First-principles data

When LaScO2Se in Cmcm (+3.6% uniaxial strain along [100]) is calculated with r²SCAN, the energy relative to the unstrained cell is 9.719 meV/atom and the uniaxial stress, positive in tension is 4.950 GPa. When Cd₂Au₃PdCa₂ in P3m1 is calculated with r²SCAN, the density is 9.618 g/cm³, the mean distance to the nearest neighbour is 2.870 Å, the lattice constant a is 4.695 Å, the lattice constant c is 9.065 Å and the mean distance from the Cd site to its 6 nearest neighbours is 2.832 Å. When Ni₂B in I4/mcm (applied [001]–[100] shear of +6.75%) is calculated with PET-OMAD-S (machine-learned potential), the energy relative to the unstrained cell is 10.99 meV/atom and the shear stress is 6.192 GPa. When Al₄CuIr₅ in P4/mmm is calculated with r2SCAN-L, the density of states within about 0.2 eV of the Fermi level is 0.259 states/eV per atom. When MgGaInO₄ in R3m (biaxially strained by -1.6% in the (0001) plane) is calculated with DFT-LDA, the energy relative to the unstrained cell is 5.883 meV/atom and the mean in-plane stress, positive in tension is -5.025 GPa. When SnLi₈ in I4/mmm is calculated with r²SCAN (remark: doubtful), the mean distance to the nearest neighbour is 2.752 Å and the mean distance from the Sn site to its 12 nearest neighbours is 2.926 Å. We ran HSE03 on Al₂RuIr₂MnZr₂ in P4̄m2 and found that its theoretical band gap is 0.0 eV. When GaRuMnNb in F4̄3m is calculated with MACE-MPA-0 (machine-learned potential), the formation energy is -0.3 eV per atom. When Fe₉PdCo₂ in P4/mmm is calculated with SevenNet-0 (machine-learned potential), the formation energy is -0.1 eV per atom. When PtRu₇ in P4/mmm is calculated with SevenNet-0 (machine-learned potential), the lowest optical phonon at the zone centre (negative if imaginary) is -130.8 cm⁻¹. When FeRh₅ in P4/mmm (at 15 GPa) is calculated with optB88-vdW (remark: not the ground state), the net magnetic moment is 0.4 μB per atom. When Ga₂O₆BrCl in R3m is calculated with HSE (remark: doubtful: two programs disagree under PBEsol), the lattice constant c is 18.63 Å. When LaOs2Ga2C in P4/mmm is calculated with r²SCAN, the theoretical band gap is 0.0 eV. We ran PET-MAD-S 1.6 (machine-learned potential) on RbGeCl₃ in R3̄ and found that its formation energy is -1.5 eV per atom. We ran HISS on BePb₃SSe₃ in Cm and found that its theoretical smallest direct gap is 2.282 eV and its hole mass (harmonic mean over directions) is 0.666 m_e. We ran GGA-PBEsol on vacancy-ordered double perovskite SnCs₂Cl₆ and found that its volume is 31 Å³ per atom. Measurements on SnCs2Cl6 (Fm-3m) find a volume of 30.78 Å³/atom (diffraction). We ran GGA-PBEsol on HfSeI₂ in R3m (remark: doubtful: it relaxed to a cell whose proportions differ from the given one's by over 8%) and found that its bulk modulus is 21 GPa. When Pt₃NbS₄Se₄ in P6̄m2 is calculated with r2SCAN+D3(BJ), the volume is 20 Å³ per atom. We ran HSE on ThCs₂I₆ in Fm3̄m and found that its formation energy is -1.7 eV per atom. We ran EAM (force field) on NiPd₄Co₅ in P3m1 (+1% axial strain in the [11̄00] direction) and found that its volume is 13 Å³ per atom. We ran B1WC on RhCaO₆Br in P312 and found that its theoretical band gap is 2.4 eV. When Sc4NiAu2Ga in R-3m is calculated with r²SCAN, the density is 7.934 g/cm³, the mean distance to the nearest neighbour is 2.814 Å, the lattice constant a is 4.712 Å, the lattice constant c is 22.93 Å and the mean distance from the Ni site to its 8 nearest neighbours is 2.827 Å. When InGaAl8As4P6 in Pm (-0.75% biaxial strain in the (001) plane) is calculated with r²SCAN (remark: doubtful), the mean electron effective mass is 0.34 electron masses. We ran GGA-PBEsol on A15 AlV₃ (biaxially strained by +1% in the (001) plane) and found that its volume is 13 Å³ per atom. We ran GGA-PBEsol on Ag₄Ni₅ in I4/mmm (at the lattice parameters of Pd₅Ag₄) and found that its reflectance at 589 nm is 58.36 %, its refractive index at 589 nm is 2.081, its extinction coefficient at 589 nm is 3.240, its refractive index at 193 nm is 1.040 and its extinction coefficient at 193 nm is 1.532. When WCoPt2 in P4/mmm is calculated with GGA-PBEsol (remark: not the ground state), the orbital moment of the most magnetic element is 0.034 μB. When Ru₃V₅ in P4/mmm (biaxially strained by +2.25% in the (001) plane) is calculated with rVV10, the density of states within about 0.2 eV of the Fermi level is 1.212 states/eV per atom, the energy relative to the unstrained cell is 16.67 meV/atom and the mean in-plane stress, positive in tension is 8.542 GPa. When Y2O2Te in I4/mmm (+2% biaxial strain in the (110) plane) is calculated with DFT-LDA (remark: doubtful), the mean electron effective mass is 1.83 electron masses. When Mg8Al in I4/mmm is calculated with rev-vdW-DF2, the density of states within about 0.2 eV of the Fermi level is 0.396 states/eV per atom. We ran HSE on WSnS₂Se₂ in C2/m and found that its density of states within about 0.2 eV of the Fermi level is 0.293 states/eV per atom. When BaBe2NiB2O6F2 in P-3 is calculated with r²SCAN, the volume is 10 Å³ per atom. When Zn2Pb4I11Br in Pm is calculated with DFT-LDA (remark: doubtful: it includes the strain energy of another functional's geometry), the formation energy is -0.8 eV per atom.